Simulation summary

At the r2SCAN+U shifted to the HSE06 gap level, VP4O12 in P21 shows a refractive index extrapolated to infinite wavelength of 1.64, an ion-clamped dielectric constant of 2.70, a n at 589 nm of 1.68, a static electronic birefringence of 0.129, a birefringence (λ = 589 nm) of 0.159 and an Abbe number V_d of 22.

According to r2SCAN+rVV10 shifted to the HSE06 gap, C6H10Cl4N2Pt in P21/c has a refractive index extrapolated to infinite wavelength of 1.81, an ion-clamped dielectric constant of 3.27, a n at 589 nm of 1.86, a static electronic birefringence of 0.048, a birefringence (λ = 589 nm) of 0.073 and an Abbe number V_d of 21.

According to r2SCAN shifted to the HSE06 gap, Pb3(PO4)2 in C2/c has a refractive index extrapolated to infinite wavelength of 1.94, an ion-clamped dielectric constant of 3.75, a n at 589 nm of 1.98, a static electronic birefringence of 0.033, a birefringence (λ = 589 nm) of 0.037 and an Abbe number V_d of 33. In experiments on Pb3(PO4)2 (C2/c), the refractive index is 1.97.

According to r2SCAN+U shifted to the HSE06 gap, CoV3Sb2(PO4)6 in P1 has a refractive index extrapolated to infinite wavelength of 1.92, an ion-clamped dielectric constant of 3.68, a n at 589 nm of 1.70, a static electronic birefringence of 0.099, a birefringence (λ = 589 nm) of 0.170 and a direct-transition absorption onset at α = 1 × 10⁴ cm⁻¹ of 1.51 eV.

According to r2SCAN+U shifted to the HSE06 gap, Na2Ni(SO4)2·4H2O in P21/c has a refractive index extrapolated to infinite wavelength of 1.54, an ion-clamped dielectric constant of 2.37, a n at 589 nm of 1.55, a static electronic birefringence of 0.012, a birefringence (λ = 589 nm) of 0.012 and an Abbe number V_d of 79. In the lab, Na2Ni(SO4)2·4H2O (P21/c) shows a refractive index of 1.518 (powder, at 589 nm, least principal value, grain immersion in white light).

According to r2SCAN+rVV10 shifted to the HSE06 gap, Rb2PuBr6 in P4/mnc has a refractive index extrapolated to infinite wavelength of 1.87, an ion-clamped dielectric constant of 3.49, a n at 589 nm of 1.97, a static electronic birefringence of 0.033, a birefringence (λ = 589 nm) of 0.063 and a direct-transition absorption onset at α = 1 × 10⁴ cm⁻¹ of 2.41 eV.

According to r2SCAN+rVV10 shifted to the HSE06 gap, K3Ag3Sb2 in R-3m has a refractive index extrapolated to infinite wavelength of 2.94, an ion-clamped dielectric constant of 8.63, a n at 589 nm of 3.92, a static electronic birefringence of 0.088, a birefringence (λ = 589 nm) of 0.058 and a direct-transition absorption onset at α = 1 × 10⁴ cm⁻¹ of 1.67 eV.

At the r2SCAN+rVV10 shifted to the HSE06 gap level, Cs2H2Cl3F in Fmm2 shows a refractive index extrapolated to infinite wavelength of 1.58, an ion-clamped dielectric constant of 2.49, a n at 589 nm of 1.59, a static electronic birefringence of 0.083, a birefringence (λ = 589 nm) of 0.088 and an Abbe number V_d of 52.

At the r2SCAN+U shifted to the HSE06 gap level, KGe2V3O9 in P63/mmc shows a refractive index extrapolated to infinite wavelength of 1.85, an ion-clamped dielectric constant of 3.41, a n at 589 nm of 1.91, a static electronic birefringence of 0.187, a birefringence (λ = 589 nm) of 0.253 and an Abbe number V_d of 14.

At the r2SCAN+U shifted to the HSE06 gap level, Sr2CoHfO6 in Fm-3m shows a refractive index extrapolated to infinite wavelength of 2.35, an ion-clamped dielectric constant of 5.53, a n at 589 nm of 2.55, a direct-transition absorption onset at α = 1 × 10⁴ cm⁻¹ of 2.76 eV, a calculated energy difference ΔE (absorption onset minus band gap) of 0.42 eV and a direct-transition absorption onset at α = 10 × 10⁴ cm⁻¹ of 3.08 eV.

According to r2SCAN+rVV10 shifted to the HSE06 gap, Na4Cd3(CO3)4(OH)2 in P21/c has a refractive index extrapolated to infinite wavelength of 1.65, an ion-clamped dielectric constant of 2.72, a n at 589 nm of 1.67, a static electronic birefringence of 0.088, a birefringence (λ = 589 nm) of 0.093 and an Abbe number V_d of 56.

According to r2SCAN+rVV10 shifted to the HSE06 gap, NpBr2Cl2 in Cmmm has a refractive index extrapolated to infinite wavelength of 1.95, an ion-clamped dielectric constant of 3.79, a n at 589 nm of 2.03, a static electronic birefringence of 0.326, a birefringence (λ = 589 nm) of 0.391 and a direct-transition absorption onset at α = 1 × 10⁴ cm⁻¹ of 2.93 eV.

According to r2SCAN+rVV10 shifted to the HSE06 gap, Zn3(AsO4)2·8H2O in C2/m has a refractive index extrapolated to infinite wavelength of 1.65, an ion-clamped dielectric constant of 2.73, a n at 589 nm of 1.67, a static electronic birefringence of 0.034, a birefringence (λ = 589 nm) of 0.034 and an Abbe number V_d of 62. In experiments on Zn3(AsO4)2·8H2O (C2/m), the refractive index is 1.638 (koettigite, at 589 nm).

According to r2SCAN shifted to the HSE06 gap, Li2Hg2TeO6 in C2/m has a refractive index extrapolated to infinite wavelength of 2.01, an ion-clamped dielectric constant of 4.06, a n at 589 nm of 2.07, a static electronic birefringence of 0.293, a birefringence (λ = 589 nm) of 0.328 and an Abbe number V_d of 24.

At the r2SCAN+U shifted to the HSE06 gap level, KNiPaO4 in Imma shows a refractive index extrapolated to infinite wavelength of 1.92, an ion-clamped dielectric constant of 3.67, a n at 589 nm of 1.96, a static electronic birefringence of 0.111, a birefringence (λ = 589 nm) of 0.119 and an Abbe number V_d of 34.

According to r2SCAN shifted to the HSE06 gap, ZnRuTeO6 in P42nm has a refractive index extrapolated to infinite wavelength of 2.41, an ion-clamped dielectric constant of 5.82, a n at 589 nm of 2.60, a static electronic birefringence of 0.245, a birefringence (λ = 589 nm) of 0.336 and a direct-transition absorption onset at α = 1 × 10⁴ cm⁻¹ of 2.40 eV.

At the r2SCAN shifted to the HSE06 gap level, Na3AgZr2Se6 in C2/m shows a refractive index extrapolated to infinite wavelength of 2.73, an ion-clamped dielectric constant of 7.47, a n at 589 nm of 3.66, a static electronic birefringence of 0.306, a birefringence (λ = 589 nm) of 1.134 and a direct-transition absorption onset at α = 1 × 10⁴ cm⁻¹ of 1.99 eV.

According to r2SCAN shifted to the HSE06 gap, Ge2ON2 in Cc has a refractive index extrapolated to infinite wavelength of 1.96, an ion-clamped dielectric constant of 3.83, a n at 589 nm of 2.00, a static electronic birefringence of 0.082, a birefringence (λ = 589 nm) of 0.087 and an Abbe number V_d of 36. As measured, Ge2ON2 (phase not stated) has a refractive index of 1.8 (film, GeO2 layer nitrided by long ammonia anneal).

According to r2SCAN+rVV10 shifted to the HSE06 gap, Cs2SiIBr5 in I4mm has a refractive index extrapolated to infinite wavelength of 1.92, an ion-clamped dielectric constant of 3.67, a n at 589 nm of 2.00, a static electronic birefringence of 0.044, a birefringence (λ = 589 nm) of 0.070 and a direct-transition absorption onset at α = 1 × 10⁴ cm⁻¹ of 2.59 eV.

At the r2SCAN shifted to the HSE06 gap level, Ti3Ni4As4 in I-42m shows a refractive index extrapolated to infinite wavelength of 4.19, an ion-clamped dielectric constant of 17.6, a n at 589 nm of 5.55, a static electronic birefringence of 0.022, a birefringence (λ = 589 nm) of 0.158 and a direct-transition absorption onset at α = 1 × 10⁴ cm⁻¹ of 1.46 eV.

At the r2SCAN+rVV10 shifted to the HSE06 gap level, K2CrP2S7 in C2/m shows a refractive index extrapolated to infinite wavelength of 2.20, an ion-clamped dielectric constant of 4.83, a n at 589 nm of 2.32, a static electronic birefringence of 0.223, a birefringence (λ = 589 nm) of 0.284 and a direct-transition absorption onset at α = 1 × 10⁴ cm⁻¹ of 2.61 eV.

At the r2SCAN shifted to the HSE06 gap level, Dy2O3 in R-3c shows a refractive index extrapolated to infinite wavelength of 1.93, an ion-clamped dielectric constant of 3.71, a n at 589 nm of 1.96, a static electronic birefringence of 0.048, a birefringence (λ = 589 nm) of 0.051 and an Abbe number V_d of 44. Experimentally, Dy2O3 (C, Ia-3) has a refractive index of 1.974 (at 589 nm). Experimentally, Dy2O3 (Ia-3) has an electronic permittivity of 3.42 (optical region, evaporated thin film).

At the r2SCAN+rVV10 shifted to the HSE06 gap level, K5NaCl6 in C2/m shows a refractive index extrapolated to infinite wavelength of 1.55, an ion-clamped dielectric constant of 2.41, a n at 589 nm of 1.57, a static electronic birefringence of 0.000, a birefringence (λ = 589 nm) of 0.000 and an Abbe number V_d of 51.

At the r2SCAN+rVV10 shifted to the HSE06 gap level, KSrYCl6 in P-31c shows a refractive index extrapolated to infinite wavelength of 1.63, an ion-clamped dielectric constant of 2.65, a n at 589 nm of 1.65, a static electronic birefringence of 0.020, a birefringence (λ = 589 nm) of 0.021 and an Abbe number V_d of 44.

At the r2SCAN shifted to the HSE06 gap level, K3LaTe2O9 in P63/mmc shows a refractive index extrapolated to infinite wavelength of 1.75, an ion-clamped dielectric constant of 3.07, a n at 589 nm of 1.78, a static electronic birefringence of 0.034, a birefringence (λ = 589 nm) of 0.036 and an Abbe number V_d of 45.

According to r2SCAN shifted to the HSE06 gap, La(SH)3 in P63/m has a refractive index extrapolated to infinite wavelength of 2.11, an ion-clamped dielectric constant of 4.43, a n at 589 nm of 2.18, a static electronic birefringence of 0.018, a birefringence (λ = 589 nm) of 0.027 and an Abbe number V_d of 20.

At the r2SCAN shifted to the HSE06 gap level, Sr3Al2PuO9 in P-3m1 shows a refractive index extrapolated to infinite wavelength of 2.09, an ion-clamped dielectric constant of 4.36, a n at 589 nm of 2.21, a static electronic birefringence of 0.022, a birefringence (λ = 589 nm) of 0.027 and a direct-transition absorption onset at α = 1 × 10⁴ cm⁻¹ of 2.32 eV.

According to r2SCAN shifted to the HSE06 gap, LiAg(BF4)2 in P-3m1 has a refractive index extrapolated to infinite wavelength of 1.39, an ion-clamped dielectric constant of 1.93, a n at 589 nm of 1.39, a static electronic birefringence of 0.001, a birefringence (λ = 589 nm) of 0.001 and an Abbe number V_d of 120.

According to r2SCAN+U shifted to the HSE06 gap, Tl2NiCo3F12 in C2/m has a refractive index extrapolated to infinite wavelength of 1.71, an ion-clamped dielectric constant of 2.92, a n at 589 nm of 1.80, a static electronic birefringence of 0.093, a birefringence (λ = 589 nm) of 0.161 and a direct-transition absorption onset at α = 1 × 10⁴ cm⁻¹ of 2.42 eV.

According to r2SCAN+rVV10 shifted to the HSE06 gap, C5H5AgO4 in C2/c has a refractive index extrapolated to infinite wavelength of 1.68, an ion-clamped dielectric constant of 2.81, a n at 589 nm of 1.70, a static electronic birefringence of 0.122, a birefringence (λ = 589 nm) of 0.132 and an Abbe number V_d of 44.

According to r2SCAN+rVV10 shifted to the HSE06 gap, TlAsO3 in R-3 has a refractive index extrapolated to infinite wavelength of 2.09, an ion-clamped dielectric constant of 4.35, a n at 589 nm of 2.17, a static electronic birefringence of 0.014, a birefringence (λ = 589 nm) of 0.017 and an Abbe number V_d of 18.

According to r2SCAN shifted to the HSE06 gap, Sr6YRh(BO3)6 in R-3 has a refractive index extrapolated to infinite wavelength of 1.77, an ion-clamped dielectric constant of 3.13, a n at 589 nm of 1.79, a static electronic birefringence of 0.019, a birefringence (λ = 589 nm) of 0.021 and an Abbe number V_d of 46.